Calculations on the Zn_Al defect (site 2 of 2) in Al2PSb in Pmc21 (1 in 16) with PBEsol yield a calculated maximum gap around the Fermi energy of 0.648 eV and a calculated electronic gap between occupied and empty levels of 0.000 eV.

Calculations on the Se_Sn^× defect in Hf2ZrSn2Se10 in P-3m1 (45-atom cell) with DD-RSH-CAM yield a calculated maximum gap around the Fermi energy of 1.194 eV and a calculated electronic gap between occupied and empty levels of 1.194 eV.

Calculations on AcZn2VN4 in I-42m with r²SCAN yield a calculated maximum gap around the Fermi energy of 1.437 eV and a calculated electronic gap between occupied and empty levels of 1.437 eV.

Calculations on the V_Se^× defect (site 4 of 4) in MgPbSn4Se6 in P2/m (24-atom cell) with HSE06 yield a calculated maximum gap around the Fermi energy of 0.322 eV and a calculated electronic gap between occupied and empty levels of 0.322 eV.

Experimentally, CuBS2 (I-42d) has an optical gap of 3.61 eV (at an unstated temperature, by diffuse reflectance, on a powder). Calculations on Pb substituting for Cu in CuBS2 in I-42d (1 in 8) with HSE06 yield a calculated maximum gap around the Fermi energy of 1.021 eV and a calculated electronic gap between occupied and empty levels of 0.000 eV.

Calculations on the Mn_V defect in K2H2VOF5 in C2/c (1 in 4) with HSE06 (remark: doubtful) yield a calculated maximum gap around the Fermi energy of 2.551 eV.

Calculations on the H_i^× defect in CdCrF6 in R-3 (32-atom cell) with PBEsol yield a calculated maximum gap around the Fermi energy of 1.580 eV and a calculated electronic gap between occupied and empty levels of 0.000 eV.

Calculations on TlSnCl3 in R3c with HSE06 yield a calculated maximum gap around the Fermi energy of 3.520 eV and a calculated electronic gap between occupied and empty levels of 3.520 eV.

With r2SCAN+D3(BJ)-ATM, we obtain for Ag2GeSTe2 in Cm a calculated maximum gap around the Fermi energy of 0.237 eV and a calculated electronic gap between occupied and empty levels of 0.237 eV.

With HSE06, we obtain for PbZrO3 in P21/c a calculated maximum gap around the Fermi energy of 3.966 eV and a calculated electronic gap between occupied and empty levels of 3.966 eV.

With PBEsol, we obtain for TiSi3O8 in P3 a calculated maximum gap around the Fermi energy of 4.335 eV and a calculated electronic gap between occupied and empty levels of 4.335 eV.

With rev-vdW-DF2, we obtain for LaHBr2 in P63/mmc a calculated maximum gap around the Fermi energy of 3.647 eV and a calculated electronic gap between occupied and empty levels of 3.647 eV.

In experiments on GaS (3-layer polytype, R-3m), the band gap is 2.55 eV (film, room-temperature photoluminescence). Calculations on the Li_Ga defect in GaS in R-3m (1 in 14) with HISS yield a calculated maximum gap around the Fermi energy of 2.061 eV and a calculated electronic gap between occupied and empty levels of 2.061 eV.

In the lab, undoped Lu2O2S (P-3m1) shows a band gap of 4.48 eV (powder, diffuse reflectance). Calculations on the O_i^× defect in Lu2O2S in P-3m1 (30-atom cell) with DD-PBE0+SOC yield a calculated maximum gap around the Fermi energy of 4.126 eV and a calculated electronic gap between occupied and empty levels of 4.126 eV.

Calculations on Ni substituting for B (next to 1 As and 3 P) in B7P2As3Sb2 in R3m (1 in 28) with r²SCAN (remark: doubtful: the moment doesn't fit the electron count, so bands are partly filled on this k-mesh) yield a calculated maximum gap around the Fermi energy of 0.221 eV and a calculated electronic gap between occupied and empty levels of 0.000 eV.

With HSE06, we obtain for Rb substituting for Ba (11-fold site) in Ba2SiSe4 in P21/m (25% Rb) a calculated maximum gap around the Fermi energy of 2.115 eV and a calculated electronic gap between occupied and empty levels of 0.000 eV.

With PBEsol, we obtain for the Ni_Si defect in pyrite-type SiN2 (1 in 16) a calculated maximum gap around the Fermi energy of 3.145 eV and a calculated electronic gap between occupied and empty levels of 1.747 eV.

Calculations on the Te_Po defect in K5CoPoO2 in P4/mmm (1 in 4) with HSE06 yield a calculated maximum gap around the Fermi energy of 1.965 eV, a calculated electronic gap between occupied and empty levels of 1.965 eV, a net spin magnetisation per cell of 8 Bohr magnetons and a largest local magnetic moment (spin contribution) of 1.919 Bohr magnetons.

When undoped MgTe (phase not stated) is measured, the band gap is 3.49 eV. With SCAN+rVV10, we obtain for the Bi_Mg defect in NiAs-type MgTe (1 in 24) a calculated maximum gap around the Fermi energy of 1.514 eV and a calculated electronic gap between occupied and empty levels of 0.000 eV.

Experimentally, undoped HfO2 (phase not stated) has a band gap of 5.8 eV (approximate value). Calculations on the Re_Hf defect in HfO2 in P42/nmc (1 in 16) with r2SCANh (remark: doubtful) yield a calculated maximum gap around the Fermi energy of 1.951 eV.

Calculations on the W_Ta defect in double perovskite Ba2LuTaO6 (1 in 4) with r²SCAN yield a calculated maximum gap around the Fermi energy of 3.139 eV.

Calculations on Ta substituting for Ti in CaPd3Ti4O12 in Im-3 (1 in 8) with WC yield a calculated maximum gap around the Fermi energy of 0.552 eV and a calculated electronic gap between occupied and empty levels of 0.000 eV.

With HSE06, we obtain for the V_O^× defect (site 1 of 5) in ErAgW2O8 in C2/m (24-atom cell) (remark: doubtful) a calculated maximum gap around the Fermi energy of 2.132 eV.

With HSE06, we obtain for the V_Na^× defect in a sheet of NaTaOCl4 (28-atom cell) a calculated maximum gap around the Fermi energy of 3.816 eV, a calculated electronic gap between occupied and empty levels of 0.000 eV, a net spin magnetisation per cell of 1 Bohr magnetons and a largest local magnetic moment (spin contribution) of 0.073 Bohr magnetons.

Experiment gives unstrained La2O3 (P-3m1) a band gap of 6.0 eV (approximate). Calculations on La2O3 in C2/m (under -1% of biaxial strain in the (11-20) plane) with HSE06@PBE yield a calculated maximum gap around the Fermi energy of 5.539 eV and a calculated electronic gap between occupied and empty levels of 5.539 eV.

Calculations on the P_Se defect in Ge3SeTe2 in P3m1 (1 in 4) with HSE06 yield a calculated maximum gap around the Fermi energy of 0.340 eV and a calculated electronic gap between occupied and empty levels of 0.000 eV.

Calculations on a neutral F vacancy (site 1 of 6) in BaRh2F12 in P-1 (30-atom cell) with HSE06+D3(BJ) (remark: doubtful) yield a calculated maximum gap around the Fermi energy of 1.335 eV.

Calculations on the Na_Cu defect in 2H-CuAlO2 (5.56% Na) with HSE06 yield a calculated maximum gap around the Fermi energy of 3.385 eV and a calculated electronic gap between occupied and empty levels of 3.385 eV.

With HSE06, we obtain for the Ge_Ta defect in monoclinic InTaO4 (1 in 4) a calculated maximum gap around the Fermi energy of 3.717 eV, a calculated electronic gap between occupied and empty levels of 0.638 eV, a net spin magnetisation per cell of 1 Bohr magnetons and a largest local magnetic moment (spin contribution) of 0.369 Bohr magnetons.

Experimentally, undoped ZnSnP2 (I-42d) has a band gap of 1.66 eV. With optB88-vdW, we obtain for the N_P defect in chalcopyrite ZnSnP2 in I-42d (1 in 16) a calculated maximum gap around the Fermi energy of 0.325 eV and a calculated electronic gap between occupied and empty levels of 0.325 eV.

Experiment gives undoped Sr2ZnGe2OS6 (tetragonal, P-421m) a band gap of 3.73 eV. With DD-r2SCANH, we obtain for the Bi_S defect (next to 1 Ge) in Sr2ZnGe2OS6 in P-421m (1 in 12) (remark: doubtful: a hybrid seldom loses a moment, so this one has probably kept a false state from its start) a calculated maximum gap around the Fermi energy of 0.993 eV, a calculated electronic gap between occupied and empty levels of 0.000 eV, a net spin magnetisation per cell of 0.000 Bohr magnetons and a largest local magnetic moment (spin contribution) of 0.000 Bohr magnetons.

Experiment gives undoped Pb3O4 (P42/mbc) a band gap of 2.1 eV (powder, optical). With DD-r2SCANH, we obtain for Ru substituting for Pb (site 2 of 2) in Pb3O4 in Pbam (1 in 12) a calculated maximum gap around the Fermi energy of 1.615 eV and a calculated electronic gap between occupied and empty levels of 1.615 eV.